HSE06 gives Al1 P1 (P$\bar{6}$m2, No. 187) a theoretical band gap of 0.00 eV. As measured, Al1 P1 (zincblende, F-43m) has a band gap of 2.52 eV (300 K, indirect).

HSE06 predicts that Ag1 Na1 Se1 (P4/nmm, No. 129) has a theoretical band gap of 1.07 eV.

PBE predicts that Mo6 Pt1 Rh1 (P4/mmm, No. 123) has a theoretical band gap of 0.00 eV.

LDA predicts that La1 Li1 O6 Ti2 (I$\bar{4}$2m, No. 121) has a theoretical band gap of 2.09 eV.

PBE0@PBE gives GeSi4 (Cm) (-0.5% biaxial strain in the (100) plane) a theoretical band gap of 1.66 eV. Experiment gives Si0.8Ge0.2 (alloy, amorphous) an optical gap of 1.62 eV (film, hydrogenated (a-Si1-xGex:H), glow discharge).

revTPSS gives Sb2 Sr1 Zn2 (P$\bar{3}$m1, No. 164) (+3% strain applied along the [11$\bar{2}$0] axis) a theoretical band gap of 0.00 eV. In the lab, unstrained Sb2 Sr1 Zn2 (P-3m1) shows a band gap of 0.27 eV (polycrystal, thermal gap from the Seebeck maximum).

PBEsol gives TaWCo6 (P4/mmm) (-3.6% biaxial strain in the (001) plane, other dimensions held) a theoretical band gap of 0.00 eV.

SCAN predicts that W2MoSe9 (P-3m1) has a theoretical band gap of 0.00 eV.

PBE0@PBE gives zinc-blende AlSb a theoretical band gap of 2.42 eV. Experiment gives it a band gap of 1.58 eV (sphalerite, 300 K, indirect).

HSE06@PBE gives YGa4BN6 (P3m1) a theoretical band gap of 2.81 eV.

LDA gives Al1 Co1 Fe1 Ni1 (P4mm, No. 99) (+4.5% shear deformation between [100] and [001]) a theoretical band gap of 0.00 eV.

HSE06 predicts that an ultrathin sheet of S4 Sn1 V1 (-2% equibiaxial in-plane strain) has a theoretical band gap of 0.00 eV.

PBE0@PBE gives Al2 As1 Ga4 P5 (Pmm2, No. 25) (uniaxially strained by -1.5% along [010], zero transverse strain) a theoretical band gap of 2.63 eV.

GW (G0W0@PBEsol) predicts that H4 K1 N2 Na1 (Pm, No. 6) (P = 3 GPa) has a theoretical band gap of 4.50 eV.

PBE0@PBE predicts that 10H-SiC (P3m1, No. 156) (P = 15 GPa) has a theoretical band gap of 3.60 eV. In the lab, SiC (α, P63mc) at ambient pressure shows a band gap of 3.1 eV (0 K).

HSE06@PBE predicts that Ge2In2O5 (P-3m1) has a theoretical band gap of 1.07 eV.

LDA gives high quartz (SiO$_{2}$) a theoretical band gap of 5.42 eV. In experiments on SiO2 (α-quartz, P3121), the band gap is 8.9 eV.

PBE gives C1 Hf1 N2 Zr2 (I4mm, No. 107) (under biaxial strain of +2.4% in the (001) plane, other dimensions fixed) a theoretical band gap of 0.00 eV.

HSE03 predicts that Ga1 N2 Sc1 (R$\bar{3}$m, No. 166) has a theoretical band gap of 2.45 eV.

PBE predicts that rock-salt NaBr (+1% strain applied along the [001] axis) has a theoretical band gap of 4.06 eV. When unstrained NaBr (Fm-3m) is measured, the band gap is 7.4 eV.

rVV10 gives Pt1 S2 (P6$_{3}$/mmc, No. 194) a theoretical band gap of 0.00 eV. Experimentally, Pt1 S2 (P-3m1) has a band gap of 0.7 eV (powder, quoted from Hulliger).

revPBE predicts that P1 Ta1 (P$\bar{6}$m2, No. 187) has a theoretical band gap of 0.00 eV. As measured, P1 Ta1 (I41md) has a band gap of 0 eV (metallic, no gap).

r2SCAN gives Cl1 N1 Na2 (P$\bar{6}$m2, No. 187) a theoretical band gap of 0.00 eV.

HSE03 gives Cu1 Mg1 O3 Zn1 (P3m1, No. 156) (at the lattice parameters of MgCdZnO$_{3}$) a theoretical band gap of 0.00 eV.

PBE+U predicts that Cu1 O3 Ta1 (Cmcm, No. 63) has a theoretical band gap of 2.03 eV. In the lab, Cu1 O3 Ta1 (R-3c) shows a band gap of 2.23 eV (powder, diffuse reflectance).

PBE predicts that Ge7 Si6 Sn1 (R3m, No. 160) (+1% strain applied along the [0001] axis) has a theoretical band gap of 0.00 eV.

r2SCAN predicts that N5 Nb2 Ta3 (Amm2, No. 38) (-0.5% (001) biaxial strain) has a theoretical band gap of 0.00 eV.

HSE06 predicts that Cr1 N2 Ta1 (P4/mmm, No. 123) has a theoretical band gap of 0.00 eV.

PBEsol gives Ru2 Si1 (P$\bar{6}$2m, No. 189) a theoretical band gap of 0.00 eV.

r2SCAN predicts that Al1 B3 N4 (Imm2, No. 44) (P = 6 GPa) has a theoretical band gap of 3.45 eV.

HSE06@PBE gives anti-Ruddlesden-Popper Sr4Sb2O (I4/mmm) a theoretical band gap of 1.60 eV.

PBE gives Mo1 Nb1 Ru2 (P4mm, No. 99) a theoretical band gap of 0.00 eV.